{"formula": "ZnB2CrO6", "sg": "R-3, no. 148", "case": "neutral interstitial O, 40-atom cell", "xc": "r²SCAN", "net spin magnetization integrated over the cell [μ_B]": 8, "max. atomic spin moment m_s [μ_B]": 1.903}
{"formula": "rhombohedral CrCl3", "sg": "R-3, no. 148", "case": "nanosheet, 1 layer", "xc": "rev-vdW-DF2", "VBM depth below vacuum [eV]": 6.8}
{"formula": "InSbSe3", "sg": "P3m1, no. 156", "case": "nanosheet, 3 layers", "xc": "r²SCAN+D3(BJ)", "calculated min. direct gap [eV]": 0.516, "lab value": "bulk InSbSe3 (Pnma): band gap = 0.92 eV (optical measurement)"}
{"formula": "TiPd14Sn", "sg": "P4/mmm", "case": "neutral Pd vacancy (site 1 of 5), 32-atom cell", "xc": "r²SCAN", "mean outward displacement of first-shell atoms from the defect site [Å]": -0.030, "maximum change in position of a host atom [Å]": 0.036}
{"formula": "Al2GeS", "sg": "I-42d", "case": "As substituting for Ge, 1 in 8", "xc": "HSE", "remark": "doubtful", "net spin magnetization integrated over the cell [μ_B]": 0.000, "max. atomic spin moment m_s [μ_B]": 0.000}
{"formula": "Na3Ca3AlSb4", "sg": "P6_3mc, no. 186", "case": "substitutional Sc on the Ca site, 1 in 12", "xc": "LDA", "calculated largest eigenvalue gap in the neighborhood of the Fermi level [eV]": 0.264, "calculated energy of the lowest unoccupied state relative to the highest occupied state [eV]": 0.000}
{"formula": "monoclinic Ba2BiTaO6", "case": "substitutional Sr on the Ba site, 1 in 8", "xc": "HSE", "calculated largest eigenvalue gap in the neighborhood of the Fermi level [eV]": 3.712, "calculated energy of the lowest unoccupied state relative to the highest occupied state [eV]": 3.712, "lab value": "Ba2BiTaO6 (R-3): band gap = 3.2 eV (film, 40 nm, optical absorption)"}
{"formula": "CrIr4(001) slab", "sg": "I4/m, no. 87", "case": "5.7 Å film", "xc": "GGA-PBEsol", "magnetization M [μB/atom]": 0.3}
{"formula": "Zn8S6TeSe", "sg": "Pm", "xc": "r²SCAN", "directionally averaged hole effective mass (harmonic mean) [m₀]": 0.352, "median energy of optical transitions [eV]": 6.321, "mixing energy relative to Zn4S3Te and Zn4S3Se in the R3m structure [meV per atom]": 1.286}
{"formula": "SrO3(100) slab", "sg": "Aea2, no. 41", "case": "11.7 Å film", "xc": "r²SCAN+SOC", "surface formation energy [J/m²]": 0.6}
{"formula": "FePt4Zn(110) slab", "sg": "P4/mmm, no. 123", "case": "5.8 Å film", "xc": "HSE", "density of states within about 0.2 eV of the Fermi energy [states/eV per atom]": 0.407, "spin polarization ratio near the Fermi energy [%]": -18.23, "max. atomic spin moment m_s [μ_B]": 3.772}
{"formula": "Sc4Co2Au", "case": "(0001) film, about 14 Å thick (on the ordered crystal's own axes), with Zr for the outermost Sc", "xc": "r²SCAN", "density of states within about 0.2 eV of the Fermi energy [states/eV per atom]": 0.544}
{"formula": "okayamalite (Ca2B2SiO7)", "case": "(100)-oriented surface, 3.5 Å film", "xc": "r²SCAN+D4", "electron affinity χ [eV]": 1.4}
{"formula": "TaNbN2", "sg": "P321, no. 150", "case": "neutral N monovacancy (next to 3 Nb and 2 Ta), 36-atom cell", "xc": "GGA-PBEsol", "density of states within about 0.4 eV of the Fermi energy [states/eV per atom]": 0.223}
{"formula": "TiRh4Al3", "sg": "P4/mmm", "case": "neutral Rh vacancy, 32-atom cell", "xc": "r²SCAN+rVV10", "density of states within about 0.4 eV of the Fermi energy [states/eV per atom]": 0.376}
{"formula": "Hf3Zr3TaN8", "sg": "R-3m, no. 166", "case": "neutral Hf monovacancy, 30-atom cell", "xc": "GGA-PBEsol", "density of states within about 0.4 eV of the Fermi energy [states/eV per atom]": 0.213}
{"formula": "Ga3Al2N5", "sg": "Imm2, no. 44", "case": "substitutional Pb on the Ga site (site 1 of 2), 1 in 15", "xc": "r²SCAN+rVV10", "net spin magnetization integrated over the cell [μ_B]": 1, "max. atomic spin moment m_s [μ_B]": 0.191}
{"formula": "BaPdNiGa(11-20) slab", "sg": "R3m, no. 160", "case": "4.3 Å film", "xc": "r²SCAN", "workfunction [eV]": 3.4}
{"formula": "Ba6RhPd2Au", "sg": "R3, no. 146", "case": "neutral N interstitial defect, 30-atom cell, from the pure elements", "xc": "r²SCAN", "formation energy E_f [eV]": -0.8}
{"formula": "SnGeSi3", "sg": "C2/m", "case": "neutral Sn vacancy, 30-atom cell, from the pure elements", "xc": "PET-OMAD-S (machine-learned potential)", "formation energy E_f [eV]": 1.4}
{"formula": "AlPSiS", "sg": "P3m1, no. 156", "case": "nanosheet, 2 layers", "xc": "r²SCAN+D3(BJ)", "cleavage energy [J/m²]": 0.3}
{"formula": "MgScCu2", "sg": "Fm-3m, no. 225", "case": "substitutional Sn on the Mg site, 1 in 8", "xc": "r²SCAN", "lattice parameter along the a axis [Å]": 6.349, "mean dopant–neighbour distance over the 8 closest atoms [Å]": 2.784, "lattice volume change on a per-atom basis [%]": 0.042}
{"formula": "CdI2-type SiS2", "case": "substitutional C on the S site, 1 in 48", "xc": "rVV10", "lattice parameter along the a axis [Å]": 3.323, "unit-cell parameter c [Å]": 5.827, "mean dopant–neighbour distance over the 3 closest atoms [Å]": 1.951, "lattice volume change on a per-atom basis [%]": -0.469}
{"formula": "Y2Zn3", "sg": "Cmcm, no. 63", "xc": "r²SCAN", "mean atomic volume [Å^3/atom]": 21}